At the AM05 level, BaFe2Se3 [Cmcm] (remark: doubtful: it includes the strain energy of another functional's geometry) shows an energy of formation of -0.78 eV per atom.

At the DFT-HSE06 level, Sr2HfPbO6 [Amm2] shows a calculated smallest direct gap of 3.029 eV.

At the RPBE level, CrTiNbN3 [P-3m1] (under uniaxial strain of +1.2% in the [0001] direction) shows a net moment of 0.37 μB per atom.

At the DFT-PBEsol level, MgCdTe2 [I-42d] (under uniaxial strain of +3% in the [001] direction) shows a lowest optical phonon at the zone centre (negative if imaginary) of 39.81 cm⁻¹, a mean electronic relative permittivity of 6.940 and a long-wavelength refractive index (mean over directions) of 2.635.

At the Tersoff (force field) level, SiGe [P-6m2] (uniaxial strain ∥ [11-20]: +2%, transverse dimensions constant) shows a lowest optical phonon at the zone centre (negative if imaginary) of 123.1 cm⁻¹.

According to HSE06@PBE, TaNbO5 [I4mm] has a calculated band gap of 3.15 eV.

According to rev-vdW-DF2, HfSSe [P2/m] (under uniaxial strain of +0.5% in the [001] direction) has an energy relative to the unstrained cell of 0.238 meV/atom and a uniaxial stress, positive in tension of 0.627 GPa.

According to PET-OMat-S (machine-learned potential), Mn4SnN4 [P-43m] has a bulk modulus of 108 GPa.

At the SevenNet-l3i5 (machine-learned potential) level, Cu2Co2AsSb [P4mm] (under uniaxial strain of -0.75% in the [110] direction) shows an energy relative to the unstrained cell of 0.185 meV/atom and a uniaxial stress, positive in tension of -0.553 GPa.

According to PBE+D3(BJ), montroydite (HgO) [Pnma] has a lattice constant a of 6.715 Å, a lattice constant b of 5.560 Å, a lattice constant c of 3.606 Å, a density of 10.69 g/cm³ and a mean distance to the nearest neighbour of 2.064 Å. Experiment gives HgO (Pnma) a = 6.613, b = 5.521, c = 3.522 Å (diffraction, on the paper's own axes) and a density of 11.1 g/cm³ (montroydite, orthorhombic, 277 K).

At the DFT-PBEsol level, InGa2P3 [I-4m2] shows a volume of 21.8 Å³ per atom.

At the PBEsol+SOC level, beta′-AuZn (-3.6% biaxial strain parallel to (001), zero out-of-plane strain) shows a density of states within about 0.2 eV of the Fermi level of 0.226 states/eV per atom and a mean Fermi velocity of 15.02 10⁵ m/s.

According to DFT-PBE, InAlBi2 [Pmmm] has an energy of formation of 0.14 eV per atom.

At the PET-OMat-S (machine-learned potential) level, Sc3BSn [Pm-3m] (remark: without LO-TO splitting) shows a top optical phonon of 495 cm⁻¹.

According to DFT-PBEsol, BeHg3S3Te [Pmm2] has a volume of 20.4 Å³ per atom.

At the rSCAN level, Sn2GePb [P3m1] (remark: doubtful: it includes the strain energy of another functional's geometry) shows an energy of formation of 0.15 eV per atom.

At the DFT-PBEsol level, Sr2SnZrO6 [Pmm2] shows a volume of 13.8 Å³ per atom.

According to DFT-PBEsol, Ga3P2As [P3m1] (remark: without LO-TO splitting) has a top optical phonon of 365 cm⁻¹.

At the DFT-PBE level, HfO2 [P42/nmc] (+2.25% biaxial strain in the (001) plane, other dimensions held) shows an energy relative to the unstrained cell of 19.69 meV/atom and a mean in-plane stress, positive in tension of 12.12 GPa.

At the HSE06@PBE level, Ge5Si3 [P3m1] ((0001) biaxial strain, ε = +0.5%) shows a calculated band gap of 0.86 eV.

At the WC level, FeSi [F-43m] (remark: doubtful: it includes the strain energy of another functional's geometry) shows an energy relative to the P213 structure of 1331 meV/atom.

At the B3LYP level, Cr2OSI2 [Pmm2] (at 1 GPa) shows a net moment of 1.00 μB per atom.

According to DFT-PBEsol, a free-standing 2D crystal of Hf3S4Se2 (under an in-plane biaxial strain of +1.5%) has a hole mass (harmonic mean over directions) of 0.218 m_e.

At the GFN1-xTB (tight binding) level, ZrTi7N8 [P2/m] shows a volume of 9.2 Å³ per atom.

According to MACE-MPA-0 (machine-learned potential), BaSrZr2O6 [Pmm2] (under uniaxial strain of +1.5% in the [001] direction) has an energy relative to the unstrained cell of 1.755 meV/atom and a uniaxial stress, positive in tension of 2.301 GPa.

According to DFT-r2SCAN, Ir2Si [P63/mmc] (at 20 GPa) has a lowest optical phonon at the zone centre (negative if imaginary) of -127.2 cm⁻¹.

According to PET-OMAD-S (machine-learned potential), MgLu2C2 [P-3m1] (remark: without LO-TO splitting) has a top optical phonon of 436 cm⁻¹.

At the MACE-MPA-0 (machine-learned potential) level, Sn2SbNbO6 [Pmm2] shows a lowest optical phonon at the zone centre (negative if imaginary) of -209.2 cm⁻¹.

At the DFT-PBEsol level, Fe5Pt3Ni2 [P4/mmm] (-3% biaxial strain in the (100) plane) shows a density of states within about 0.2 eV of the Fermi level of 0.811 states/eV per atom, a spin polarisation near the Fermi level of -47.96 %, a largest spin moment on one atom of 2.723 μB and a mean in-plane stress, positive in tension of -14.43 GPa.

According to SCAN, ZnTe [F-43m] (+1.5% biaxial strain in the (001) plane) has a volume of 28.3 Å³ per atom. In the lab, unstrained ZnTe (F-43m) shows a volume of 28.08 Å³/atom (diffraction).

According to DFT-PBE, Sn4S2SeTe [Pmm2] has a calculated band gap of 0.25 eV.

At the DFT-PBEsol level, CdAs2O6 [P-31m] (-1.5% biaxial strain in the (0001) plane) shows a strain normal to the (0001) plane of 1.408 %.